First-principles data

Experimentally, CaS (Fm-3m) has a volume of 23.03 Å³/atom (diffraction). We ran DFT-PBE on rock-salt CaS (Fm-3m) and found that its volume per atom is 23 A^3/atom. Measurements on La2O3 (Ia-3) find a volume of 18.62 Å³/atom (diffraction). We ran HSEsol on C-type lanthanum oxide and found that its volume per atom is 18 A^3/atom.